Simulation summary

- CuAgO (space group No. 67), at a pressure of 5 GPa: DFT (PBEsol) (remark: without LO-TO splitting) highest phonon wavenumber at q = 0 (without LO–TO splitting) 666 1/cm
- Mn4DySi2 (space group No. 136): DFT (PBE) ΔEf -0.39 eV/atom
- NbWTa (space group No. 156): DFT (PBE) ΔEf 0.31 eV/atom
- CdCrSTe (space group No. 156), +1% uniaxial deformation along [1-100], cell otherwise fixed: DFT (PBE) mean density of states in a window of roughly ±0.2 eV centred on EF 0.485 states/eV per atom, mean Fermi velocity ⟨vF⟩ 3.644 10⁵ m/s, spin polarization around the Fermi energy 12.57 %, max. atomic spin moment ms 3.804 μ_B
- Ni2CoRuSi8 (space group No. 65), (001)-plane biaxial strain: +0.75%: DFT (r2SCAN) average volume per atom 13.4 Å^3/atom
- Sn4Cu3Au (space group No. 10): revTPSS (remark: doubtful: it includes the strain energy of another functional's geometry) ΔEf -0.11 eV/atom
- wurtzite AlN, uniaxial strain ε = +1.2% along [11-20]: MEAM (force field) strain energy Es 0.754 meV per atom, tension-positive uniaxial stress 1.616 GPa
- KScSiO4 (space group P63): SevenNet-l3i5 (machine-learned potential) ΔEf -2.88 eV/atom
- NbVCB (space group No. 160), uniaxial strain ε = +2% along [0001]: DFT (PBE) mean strain normal to the load axis -0.530 %
- ordered In0.2Sc0.8N (space group No. 87): DFT (PBEsol) average volume per atom 11.4 Å^3/atom
- Al2MgCGe (space group No. 156), at a pressure of 4.5 GPa: DFT (r2SCAN) average volume per atom 14.6 Å^3/atom
- alpha-PbCsBr3, at a pressure of 2 GPa: DFT (r2SCAN) average volume per atom 38.6 Å^3/atom [expt.: PbCsBr3 (Pm-3m) at ambient pressure: volume 40.45 Å³/atom (diffraction)]
- Ge2Sc2Te5 (space group No. 164): PET-OMat-S (machine-learned potential) (remark: doubtful: it includes the strain energy of another functional's geometry) ΔEf -0.66 eV/atom
- Nb2RuVO8 (space group No. 71), (001)-plane biaxial strain: +2%: DFT (PBEsol) (remark: doubtful) unit-cell edge length a 6.021 Å, b lattice parameter 6.769 Å, lattice parameter c 6.622 Å, crystallographic density Dx 5.732 g cm⁻³, mean nearest-neighbour distance 1.987 Å, shortest bond length from Ru to its first coordination sphere 1.997 Å
- Al2GaP3 (space group No. 156), (11-20)-plane biaxial strain: -0.5%: HSE06@PBE theoretical lowest direct bandgap 2.947 eV
- InTe, 2D sheet: PBE+D3(BJ) electron affinity 3.79 eV
- Cu2YLaSb4 (space group No. 99): DFT (PBE) mean density of states in a window of roughly ±0.2 eV centred on EF 0.297 states/eV per atom
- NiCoTiSi6 (space group No. 156), uniaxial strain ε = -1% along [1-100]: DFT (PBEsol) strain energy Es 0.576 meV per atom, tension-positive uniaxial stress -1.469 GPa
- FeCoF4 (space group No. 65): LAK (remark: doubtful: it includes the strain energy of another functional's geometry) ΔEf -2.57 eV/atom
- Sr2MnReBi4 (space group I-4m2): DFT (PBE) (remark: doubtful) unit-cell edge length a 4.510 Å, lattice parameter c 22.73 Å, crystallographic density Dx 8.995 g cm⁻³, mean nearest-neighbour distance 3.056 Å
- Al2CoO4 (space group No. 227): PET-OMat-S (machine-learned potential) (remark: not the ground state) average volume per atom 9.8 Å^3/atom
- Co4NbMo (space group No. 216): DFT (PBE) mean density of states in a window of roughly ±0.2 eV centred on EF 1.801 states/eV per atom
- Pt10Tl2AsP (space group Pmmm), -0.8% uniaxial strain along [100]: DFT (PBEsol) unit-cell edge length a 3.957 Å, b lattice parameter 7.125 Å, lattice parameter c 8.015 Å, crystallographic density Dx 18.12 g cm⁻³, mean nearest-neighbour distance 2.549 Å, shortest bond length from Pt to its first coordination sphere 2.426 Å
- Na2Si2O5 (space group No. 123), (100)-plane biaxial strain: -1%: DFT-LDA average volume per atom 9.3 Å^3/atom [expt.: unstrained Na2Si2O5 (P21/c): volume 13.09 Å³/atom (diffraction)]
- Cd3MnSeTe3 (space group No. 38), at a pressure of 4 GPa: DFT (PBEsol) average volume per atom 29.2 Å^3/atom
- CrLaGe3 (space group No. 194), nonmagnetic calculation: DFT (PBE) unit-cell edge length a 6.230 Å, lattice parameter c 5.638 Å, crystallographic density Dx 7.165 g cm⁻³, mean nearest-neighbour distance 2.623 Å [expt.: CrLaGe3 (hexagonal perovskite, P63/mmc): a = 6.169, c = 5.752 Å (5 K, neutron powder diffraction)]
- red HgI2, (001)-plane biaxial strain: -2.4%: vdW-DF-cx (remark: doubtful: it relaxed to a cell whose proportions differ from the given one's by over 8%) strain energy Es 1.899 meV per atom, average in-plane stress (tensile positive) -0.327 GPa
- HfNb3O8 (space group Pmmm), +0.8% biaxial strain in the (001) plane: DFT (PBEsol) mean density of states in a window of roughly ±0.4 eV centred on EF 0.468 states/eV per atom, strain energy Es 2.407 meV per atom, average in-plane stress (tensile positive) 4.232 GPa
- Co3Mg2O5 (space group No. 44): rigid-ion Morse (force field) (remark: without LO-TO splitting) highest phonon wavenumber at q = 0 (without LO–TO splitting) 635 1/cm
- ordered Sc0.5In0.5N (space group No. 123), uniaxial strain ε = +1.2% along [110]: DFT (PBE) average volume per atom 12.3 Å^3/atom
- Si5C3Ge2 (space group I-4m2), +3% biaxial strain in the (001) plane: DFT (r2SCAN) unit-cell edge length a 3.461 Å, lattice parameter c 24.06 Å, crystallographic density Dx 3.707 g cm⁻³, mean nearest-neighbour distance 2.057 Å, shortest bond length from Ge to its first coordination sphere 2.294 Å, maximum first-shell bond length around germanium 2.295 Å
- InGaAsSb (space group No. 12): DFT (PBEsol) crystallographic density Dx 7.046 g cm⁻³, mean nearest-neighbour distance 2.826 Å, unit-cell edge length a 5.986 Å, b lattice parameter 5.652 Å, lattice parameter c 6.085 Å, β angle of the conventional unit cell 119.2 degrees